Simulation summary

With r²SCAN, we obtain for NbSc2O5 in Pmmn, No. 59 a density of 4.88 g/cm^3, a decomposition energy (negative if stable) of 210 meV/atom and a cohesion energy of 6.86 eV atom⁻¹.
With r²SCAN, we obtain for Tl2GeS3 in Cmc21, No. 36 a formation energy of -0.44 eV atom⁻¹.
Calculations on Mg3RuO6 in R-3 with r²SCAN yield a shear modulus of 62 GPa and an elastic modulus of 164 GPa.
With r²SCAN+rVV10, we obtain for WTiLa2S6 in P21, No. 4 a net magnetization of 0.00 μB/atom.
With r²SCAN+rVV10, we obtain for GeAs2S5 in Cc (no spin) a formation energy of -0.21 eV atom⁻¹.
Calculations on MgCu4O5 in C2/c, No. 15 with r²SCAN yield a V/N of 9.9 Å³/atom.
With r²SCAN+rVV10, we obtain for ZrHPO4F2 in Pma2, No. 28 a net magnetization of 0.00 μB/atom.
Calculations on Sc6Ge in P-31m, No. 162 with r²SCAN yield a net magnetization of 0.00 μB/atom.
With r²SCAN+rVV10, we obtain for Sn2GeO6 in P4222, No. 93 a V/N of 12.6 Å³/atom.
Calculations on AlC3N5 in P21/c, No. 14 with r²SCAN+rVV10 yield a formation energy of -0.31 eV atom⁻¹.
Calculations on LiYZrON2 in R3m with AFQMC on cohesion (with the RPA's size correction) yield a cohesive energy from auxiliary-field quantum Monte Carlo of 6.30 eV atom⁻¹ and a relative correlation contribution to the cohesive energy of 36 %.
With AFQMC on the volume (with the RPA's size correction), we obtain for SrC2-II in C2/c an AFQMC equilibrium volume of 19.11 Å³/atom, an AFQMC volume correction of -0.8 % and a bulk modulus K calculated with AFQMC of 50 GPa. Experiment gives it a volume of 19.25 Å³/atom (diffraction).
Calculations on Ga14CrTi4Ge in I4/m, No. 87 with GGA-PBEsol (remark: the magnetic order is undecided) yield a net magnetization of 0.06 μB/atom.
With r²SCAN, we obtain for Re5Os4B in P63/mmc a net magnetization of 0.00 μB/atom.
Calculations on PdRb3O2 in P41212, No. 92 (gap: HSE06, wavelength: 589, thickness: 500) with r²SCAN with independent particles and HSE06's gap yield a spread in the absorption edge across light polarizations of 0.00 eV, an optical absorption coefficient α at 589 nm of 0.00 per μm, a photovoltaic efficiency limit for an absorber thickness of 500 nm of 7.4 % and an electronic contribution to the relative permittivity at the independent-particle level of 3.60.
With r²SCAN+U, we obtain for TcTiO4 in P-421m, No. 113 a bulk modulus of 242 GPa.